First-principles data

compound  symmetry  system  functional  computed minimum vertical band gap [eV]  measured
YSiTe3  P-31m  sheet, 3 layers  HISS  1.998  -
orthorhombic MgZn2S2Se  Imm2  -  HSE06  3.174  -
hexagonal CaHgO2  P6_3/mmc  -  PBEsol  2.399  -
monoclinic HfPt4S4Se6  Cm  sheet, 1 layer  HISS+SOC  1.797  -
trigonal MgZn2P2  P-3m1  (11-20)-oriented surface, 5.9 Å film  HISS  1.606  -
monoclinic Pb2STe  C2/m  (001)-oriented surface, 7.2 Å film  r2SCAN  0.410  -
monoclinic Bi2Sb4SeTe8  Cm  sheet, 1 layer  r2SCAN+D3(BJ)  1.147  -
tetragonal InGa4P2As3  I-4m2  (100)-oriented surface, 6.0 Å film  HSE06  1.379  -
rhombohedral PdZnF6  R-3  (11-20)-oriented surface, 5.0 Å film  HISS  4.511  -
Cs2PbSn2Te4  C2/m  (010) surface, 4.4 Å film  r2SCAN  1.069  -
FeOCl-type zirconium nitride chloride  -  sheet, 2 layers  TM  1.938  bulk ZrNCl (R-3m): smallest direct gap 3.4 eV (at an unstated temperature, by optical absorption)
monoclinic K2MgGeS4  C2  (100)-oriented surface, 7.1 Å film  GW (G0W0 from PBE)  5.191  -
orthorhombic CaSn2O3  Pnma  -  HISS  2.550  -
rhombohedral Pb3Sn2Se2Te3  R3m  (11-20)-oriented surface, 4.4 Å film  HSE06  1.734  -
RbKAg2Te2  P-3m1  (11-20) surface, 9.5 Å film  HSE06  2.308  -
hexagonal barium oxide (BaO)  P6_3/mmc  (10-10)-oriented surface, 7.8 Å film  r2SCAN+D3(BJ)-ATM  2.167  bulk BaO (NaCl type, Fm-3m): smallest direct gap 3.98 eV (single crystal, 2 K, direct gap at X point)
rhombohedral BiSbTe3  R3m  -  LDA  0.208  -
In3Ga3SeTe5  Cm  sheet, 1 layer  r2SCAN+D4  1.703  -
tetragonal B4CO4  I-4  (110)-oriented surface, 16.1 Å film  r2SCAN+D4  5.411  -
orthorhombic CdZn4S5  Imm2  (100)-oriented surface, 7.7 Å film  HSEsol  3.260  CdZn4S5 (alloy, F-43m): band gap 3.25 eV (film, 190 nm, optical absorption)
monoclinic SnGeSe2  P2_1/c  sheet, 2 layers  r2SCAN  1.560  -
Li2TlAsI6  R-3  (10-10) surface, 8.3 Å film  MS2  1.595  -
RaCd2P2  P-3m1  (11-20) surface, 6.6 Å film  N12-SX  1.090  -
monoclinic IrSbAs  P2_1/c  (100)-oriented surface, 11.6 Å film  HSEsol  0.497  -
rhombohedral NaCd4P3  R-3m  (11-20)-oriented surface, 8.6 Å film  sX-LDA  0.672  -
tetragonal Cd2Hg2ZnTe5  I-4m2  (100)-oriented surface, 4.5 Å film  HSE06  2.200  -
tetragonal Al2PSb  I-42d  (110)-oriented surface, 8.2 Å film  HSE12  2.044  -
monazite-type strontium selenate  -  -  HSE12s  6.537  -
trigonal Ca2CdO3  P-3m1  (10-10)-oriented surface, 8.8 Å film  rSCAN  1.142  -
Sr5N2Se2  C2/m  (110) surface, 9.2 Å film  HSE06  1.602  -
trigonal CsZnInCl6  P312  (11-20)-oriented surface, 9.7 Å film  PBEsol  3.416  -
trigonal RbLiTeCl6  P312  (11-20)-oriented surface, 6.6 Å film  HSE06  2.880  -